First-principles data

AuAg3 in Cmmm (+1.2% shear strain between [010] and [100]) was studied in LDA, where its density of states within about 0.2 eV of the Fermi energy equals 0.276 states/eV per atom, its elastic strain energy equals 0.363 meV per atom and its shearing stress (τ) equals 0.569 GPa.
Within RPBE, CrPI in P-6m2 is found to have a density of states within about 0.2 eV of the Fermi energy of 0.708 states/eV per atom, a spin polarization near E$_F$ of 59.11 % and a largest on-site spin moment of 3.396 Bohr magnetons.
Within GGA-PBEsol, NaLaAg$_2$Zn$_2$ in Cm, monoclinic (uniaxial strain ε = +0.8% along [010]) is found to have a density of states within about 0.2 eV of the Fermi energy of 0.603 states/eV per atom, an elastic strain energy of 0.199 meV per atom and a σ$_{uniaxial}$ (tensile > 0) of 0.540 GPa.
SnZrTe$_3$ in R3m, rhombohedral was studied in GGA-PBE, where its density of states within about 0.2 eV of the Fermi energy equals 0.239 states/eV per atom.
Ni$_4$SiGe$_3$ in Pm, monoclinic (uniaxial strain ε = +1% along [001]) was studied in optB88-vdW, where its density of states within about 0.2 eV of the Fermi energy equals 0.304 states/eV per atom.
Within GGA-PBEsol, MnCo$_2$Pd in Pmm2, orthorhombic (at the lattice parameters of MnCo$_2$Ni) is found to have a density of states within about 0.2 eV of the Fermi energy of 1.431 states/eV per atom, a mean carrier speed at the Fermi energy of 1.874 10⁵ m/s, a spin polarization near E$_F$ of 25.88 % and a largest on-site spin moment of 1.848 Bohr magnetons.
CuO in P4$_2$/mmc, tetragonal was studied in PBE+D2, where its density of states within about 0.2 eV of the Fermi energy equals 0.551 states/eV per atom and its mean carrier speed at the Fermi energy equals 3.006 10⁵ m/s.
Ti$_3$WC$_4$ in Pm$\bar{3}$m, cubic (at the lattice parameters of V$_3$WC$_4$) was studied in rSCAN, where its density of states within about 0.2 eV of the Fermi energy equals 0.285 states/eV per atom.
Within GGA-PBEsol, Cu$_3$HgC in Pm$\bar{3}$m, cubic (-1.2% (001) biaxial strain) is found to have a density of states within about 0.2 eV of the Fermi energy of 0.289 states/eV per atom.
Hf$_4$ZnSn in C2/m, monoclinic (-1.5% (001) biaxial strain) was studied in GGA-PBEsol, where its density of states within about 0.2 eV of the Fermi energy equals 0.475 states/eV per atom, its elastic strain energy equals 4.238 meV per atom and its average of the two in-plane principal stresses (tension taken as positive) equals -2.069 GPa.
rock-salt LaTe was studied in GGA-PBEsol, where its density of states within about 0.2 eV of the Fermi energy equals 0.679 states/eV per atom, its mean carrier speed at the Fermi energy equals 6.541 10⁵ m/s, its shear modulus (VRH average) equals 23.13 GPa, its Young's modulus (Voigt–Reuss–Hill average) equals 61.74 GPa, its single-crystal elastic constant C11 equals 160.9 GPa and its single-crystal elastic constant C12 equals 12.93 GPa.
CSi$_5$ in I$\bar{4}$m2, tetragonal was studied in PBEsol+D3, where its density of states within about 0.2 eV of the Fermi energy equals 0.057 states/eV per atom.
Within GGA-PBEsol, PtIrSi$_2$ in Pmn2$_1$, orthorhombic (+2% biaxial strain parallel to (001), zero out-of-plane strain) is found to have a density of states within about 0.2 eV of the Fermi energy of 0.139 states/eV per atom, an elastic strain energy of 17.27 meV per atom and an average of the two in-plane principal stresses (tension taken as positive) of 9.219 GPa.
RuWN$_2$ in P4/mmm, tetragonal was studied in r²SCAN+rVV10, where its density of states within about 0.2 eV of the Fermi energy equals 0.737 states/eV per atom and its mean carrier speed at the Fermi energy equals 3.976 10⁵ m/s.
Mg$_2$Cd in Fm$\bar{3}$m, cubic (at the lattice parameters of Mg$_2$Sn) was studied in GGA-PBE, where its density of states within about 0.2 eV of the Fermi energy equals 0.507 states/eV per atom and its mean carrier speed at the Fermi energy equals 9.245 10⁵ m/s.
B2 FeCo in Pm$\bar{3}$m, cubic was studied in GGA-PBE, where its density of states within about 0.2 eV of the Fermi energy equals 0.723 states/eV per atom, its mean carrier speed at the Fermi energy equals 3.820 10⁵ m/s, its spin polarization near E$_F$ equals -56.58 % and its largest on-site spin moment equals 2.781 Bohr magnetons. In the lab, it shows an ordered moment of 2.9 μB (for Fe).
InGaBi2 in P3m1 (on the lattice of InGaSb2) was studied in LDA, where its density of states within about 0.2 eV of the Fermi energy equals 0.094 states/eV per atom.
TiAs in P63/mmc (-0.5% uniaxial strain along [1-100]) was studied in LDA, where its density of states within about 0.2 eV of the Fermi energy equals 0.406 states/eV per atom, its elastic strain energy equals 0.189 meV per atom and its σ$_{uniaxial}$ (tensile > 0) equals -0.778 GPa.
Within GGA-PBE, Pt$_2$PdSi in P2$_1$/m, monoclinic is found to have a density of states within about 0.2 eV of the Fermi energy of 0.439 states/eV per atom.
Within GGA-PBEsol, LaCuGe in P6$_3$/mmc, hexagonal (at the lattice parameters of LaCuSn) (remark: doubtful) is found to have a density of states within about 0.2 eV of the Fermi energy of 0.218 states/eV per atom.
Within GGA-PBE, a 2D sheet of Y$_2$CNIBr is found to have a density of states within about 0.2 eV of the Fermi energy of 0.180 states/eV per atom.
SnSi$_3$ in P3m1, trigonal was studied in r²SCAN, where its density of states within about 0.2 eV of the Fermi energy equals 0.057 states/eV per atom.
W3Re in Immm (+3% uniaxial strain along [001]) was studied in r²SCAN, where its density of states within about 0.2 eV of the Fermi energy equals 0.590 states/eV per atom, its mean carrier speed at the Fermi energy equals 6.414 10⁵ m/s, its elastic strain energy equals 18.34 meV per atom and its σ$_{uniaxial}$ (tensile > 0) equals 12.39 GPa.
Within LDA, Ag$_3$Sb in P$\bar{6}$m2, hexagonal is found to have a density of states within about 0.2 eV of the Fermi energy of 0.344 states/eV per atom and a mean carrier speed at the Fermi energy of 9.734 10⁵ m/s.
Within GGA-PBEsol, Ru2PtPd2Ni3 in Pmm2 is found to have a density of states within about 0.2 eV of the Fermi energy of 1.594 states/eV per atom.
NaCl-type AgF was studied in GGA-PBE (remark: doubtful), where its density of states within about 0.2 eV of the Fermi energy equals 0.149 states/eV per atom.
Within r²SCAN, HfNbN$_2$ in C2/m, monoclinic (at the lattice parameters of HfZrN$_2$) is found to have a density of states within about 0.2 eV of the Fermi energy of 0.204 states/eV per atom.
Within r²SCAN, ZrTiSi$_4$ in F222, orthorhombic ([010], [100] shear strain component = +1.12%) is found to have a density of states within about 0.2 eV of the Fermi energy of 0.338 states/eV per atom.
Ta$_3$Ti$_2$C$_3$Si$_2$ in R3m, rhombohedral was studied in r²SCAN, where its density of states within about 0.2 eV of the Fermi energy equals 0.535 states/eV per atom.
Within SCAN, CsCl-type RhIn in Pm$\bar{3}$m, cubic is found to have a density of states within about 0.2 eV of the Fermi energy of 0.516 states/eV per atom and a mean carrier speed at the Fermi energy of 3.944 10⁵ m/s.
Within r²SCAN, Sn$_6$PbSi$_3$ in Cm, monoclinic (uniaxial strain ε = -3% along [100]) is found to have a density of states within about 0.2 eV of the Fermi energy of 0.025 states/eV per atom, an elastic strain energy of 8.133 meV per atom and a σ$_{uniaxial}$ (tensile > 0) of -2.808 GPa.
rock-salt YSb (at 6 GPa) was studied in GGA-PBEsol, where its density of states within about 0.2 eV of the Fermi energy equals 0.150 states/eV per atom, its T$_m$ equals 2301 K and its mean carrier speed at the Fermi energy equals 8.070 10⁵ m/s. In experiments on YSb (Fm-3m) at ambient pressure, the melting point is 2583 K (congruent melting).